[the learned potential PET-MAD, at its own relaxed structure and not DFT's] Zr2SiN4 (Fd-3m): equilibrium volume predicted by a machine-learned interatomic potential = 11.79 Å3/atom, MLIP formation energy (MLIP-relaxed structures) = -1.402 eV per atom, MLIP energy above competing phases (MLIP-relaxed structures) = 237 meV/atom
[DFT-r2SCAN] AlIrMn (I4/mmm): E(lowest non-FM order) − E(FM) = -199 meV per magnetic atom
[DFT-r2SCAN] TiGeRuO6 (Pmn2_1): cell volume per atom = 10 Å3/atom
[the learned potential PET-MAD, at its own relaxed structure and not DFT's] AuBa (Pm-3m): equilibrium volume predicted by a machine-learned interatomic potential = 31.50 Å3/atom, MLIP formation energy (MLIP-relaxed structures) = -0.820 eV per atom, MLIP energy above competing phases (MLIP-relaxed structures) = 11 meV/atom; vs lab value: AuBa (Pnma): volume = 32.83 Å³/atom (diffraction)
[DFT-r2SCAN] LiO2 (lithium superoxide) (Pbca) (remark: the magnetic order is undecided): net spin moment = 0.0 μB/atom
[DD-RSH-CAM with spin-orbit coupling] wurtzite zinc telluride (P6_3mc): computed energy band gap = 2.5 eV; vs lab value: ZnTe (P63mc): band gap = 2.3 eV (nanostructure, micro-photoluminescence of single nanowires at room temperature)
[DFT-r2SCAN] Os2ScBC2 (P6_3/mmc), along: 0 0 1: ideal strength under tension parallel to c = 50.3 GPa, critical strain at the ideal tensile strength = 28 %
[DFT-r2SCAN] RhPbO3 (Fd-3m): computed energy band gap = 0.0 eV
[spin-polarised G0W0 from HSE06] FeO (Immm), start: HSE06: energy of the lowest unoccupied d state relative to the CBM (G0W0 on HSE06) = 1.10 eV
[DFT-r2SCAN] Ca3Si4(11-20) surface (P6_3/m): surface energy per unit area = 0.9 J/m^2
[r2SCAN+U] Mo2LaO6 (P2_1): net spin moment = 0.0 μB/atom
[r2SCAN+rVV10] GeSe3S (Ama2): cell volume per atom = 28 Å3/atom
[DFT-r2SCAN] Li3Ti3SbTe4 (R3m): net spin moment = 0.0 μB/atom
[r2SCAN+rVV10] SnCaGe2Se4 (P4/mmm): formation energy = -0.7 eV per atom
[DFT-r2SCAN] Sr3MoTe5 (Amm2): cell volume per atom = 36 Å3/atom
[diffusion Monte Carlo on cohesion (with LDA's fixed nodes)] As2S5 (arsenic pentasulfide) (Fdd2): DMC atomization energy per atom = 3.00 eV per atom